{"formula": "ordered BeSe0.5S0.5", "sg": "P-4m2", "xc": "HSE06 hybrid DFT", "calculated energy gap [eV]": 3.41}
{"formula": "iron aluminum titanium oxide (FeAlTiO5)", "sg": "Cmc21", "xc": "HSE06 hybrid DFT", "calculated lowest direct bandgap [eV]": 3.81}
{"formula": "CdSb2", "sg": "I4122", "xc": "r2SCAN meta-GGA", "ΔH_f [eV per atom]": -0.06}
{"formula": "Ba3Ni6V2O24As4", "sg": "P1", "xc": "r2SCAN meta-GGA", "ΔH_f [eV per atom]": -1.96}
{"formula": "anti-Ruddlesden–Popper Bi2Ca4O", "xc": "r2SCAN+rVV10", "ΔH_f [eV per atom]": -1.76}
{"formula": "Ti3AsN", "sg": "Cmcm", "xc": "r2SCAN meta-GGA", "mean atomic volume [Å^3/atom]": 13.2}
{"formula": "HfSe2S", "sg": "P21/m", "xc": "r2SCAN+rVV10", "net spin moment [μ_B/atom]": 0.00}
{"formula": "scandium nickel silicide (ScNi2Si3)", "sg": "I4/mmm", "xc": "GGA-PBEsol", "G [GPa]": 77, "Young modulus [GPa]": 197}
{"formula": "strontium platinum boride (SrPt2B)", "sg": "P6222", "case": "(21-31) facet", "xc": "r2SCAN meta-GGA", "specific surface energy [J/m2]": 1.16}
{"formula": "scandium aluminum oxide (Sc3AlO6)", "sg": "R-3", "xc": "derived from r2SCAN and from diffusion Monte Carlo on cohesion (with LDA's fixed nodes)", "cohesive energy per unit volume from diffusion Monte Carlo [eV/Å³]": 0.629}
{"formula": "olivine-type SnMg2S4", "xc": "r2SCAN meta-GGA", "calculated energy gap [eV]": 2.67, "lab value": "band gap = 2.05 eV (orthorhombic, approximate)"}
{"formula": "half-Heusler BiNiY (100)", "case": "spin polarization neglected", "xc": "r2SCAN+rVV10", "remark": "may be polar", "specific surface energy [J/m2]": 1.42}
{"formula": "potassium alanate", "sg": "Pnma", "xc": "r2SCAN meta-GGA", "G [GPa]": 8, "Young modulus [GPa]": 19}
{"formula": "TlSeS", "sg": "C2", "xc": "r2SCAN+rVV10", "mean atomic volume [Å^3/atom]": 28.4}
{"formula": "Ti2NbZn intermetallic", "sg": "P4/mmm", "xc": "r2SCAN meta-GGA", "maximum local magnetic moment [Bohr magnetons]": 0.98, "net magnetization [T]": 0.00, "Fermi-level spin polarization magnitude [%]": 0.00, "energetic preference for ferromagnetism over the lowest-lying alternative ordering [meV per magnetic atom]": -40}
{"formula": "GeI2Br2", "sg": "C2/c", "case": "(11-2) surface", "xc": "r2SCAN+rVV10", "specific surface energy [J/m2]": 0.11}
{"formula": "calcium manganese fluoride (CaMnF5)", "sg": "C2/c", "xc": "r2SCAN+U", "ΔH_f [eV per atom]": -3.41}
{"formula": "barium strontium oxide (BaSr2O3)", "sg": "Fddd", "case": "(102) facet", "xc": "r2SCAN meta-GGA", "specific surface energy [J/m2]": 0.63}
{"formula": "Bi2LaO4Cl", "sg": "P21/c", "xc": "r2SCAN meta-GGA", "r2SCAN high-frequency relative permittivity": 4.79}
{"formula": "Ta3Ga2 intermetallic", "sg": "P4/mbm", "xc": "r2SCAN meta-GGA", "density ρ [g cm⁻³]": 13.80, "E_hull (compound itself excluded from the hull) [meV atom⁻¹]": -41, "E_coh [eV per atom]": 6.27, "density of states at the Fermi energy [per eV per atom]": 0.29}
{"formula": "lithium manganese nitride (LiMn4N4)", "sg": "I4/m", "case": "u: 5.8, double counting: following, bands: r2scan, kelvin: 600", "xc": "r2SCAN+DMFT at 600 K with U = 5.8 eV, paramagnetic", "DMFT spectral gap in the paramagnetic state [eV]": 0.0, "maximum persistent local magnetic moment along one axis in the paramagnetic state (DMFT) [Bohr magnetons]": 1.41, "maximum DMFT instantaneous local moment √⟨m_z²⟩ [Bohr magnetons]": 2.45}
{"formula": "cobalt arsenate", "sg": "P21/c", "xc": "r2SCAN+U", "G [GPa]": 44, "Young modulus [GPa]": 114}
{"formula": "potassium tetrafluoroargentate(II)", "sg": "P21/c", "xc": "r2SCAN meta-GGA", "remark": "the magnetic order is undecided", "maximum local magnetic moment [Bohr magnetons]": 0.57, "net magnetization [T]": 0.09}
{"formula": "Al2CS", "sg": "R-3m", "xc": "r2SCAN+rVV10", "ΔH_f [eV per atom]": -0.72}
{"formula": "TlGe3SbTe5", "sg": "Cm", "xc": "r2SCAN+rVV10", "mean atomic volume [Å^3/atom]": 29.7}
{"formula": "HgK2GeSe4", "sg": "I-42m", "xc": "r2SCAN meta-GGA", "density ρ [g cm⁻³]": 4.94, "E_hull (compound itself excluded from the hull) [meV atom⁻¹]": -1, "E_coh [eV per atom]": 2.85}
{"formula": "double perovskite InAgCs2F6", "sg": "Fm-3m", "xc": "r2SCAN+rVV10", "ΔH_f [eV per atom]": -2.68}
{"formula": "ZrSrSi2O7 (100)", "sg": "P21/c", "xc": "r2SCAN meta-GGA", "specific surface energy [J/m2]": 0.96}
{"formula": "cubic perovskite sodium magnesium fluoride", "xc": "r2SCAN+rVV10", "ΔH_f [eV per atom]": -3.49, "lab value": "NaMgF3 (Pnma): formation enthalpy = -1716 kJ/mol (298 K)"}
{"formula": "stannite CdCu2SiTe4", "sg": "I-42m", "xc": "r2SCAN+rVV10, quasi-harmonic to first order", "average linear CTE at 300 K (r2SCAN) [×10⁻⁶ K⁻¹]": 8.9, "average linear thermal expansion coefficient from 300 to 1000 K calculated with r2SCAN [×10⁻⁶ K⁻¹]": 9.3, "average Grüneisen parameter at 300 K (r2SCAN)": 1.04, "constant-volume thermal pressure coefficient at 300 K from the r2SCAN functional [MPa/K]": 1.49}
{"formula": "Zn3BeSe4", "sg": "P-43m", "xc": "derived from DFT (r2SCAN)", "energy gap E_g of the r²SCAN calculation used as input to G₀W₀ [eV]": 2.54}
{"formula": "hafnium telluride (Hf2Te3)", "sg": "R-3", "xc": "vdW-DF-cx", "net spin moment [μ_B/atom]": 0.00}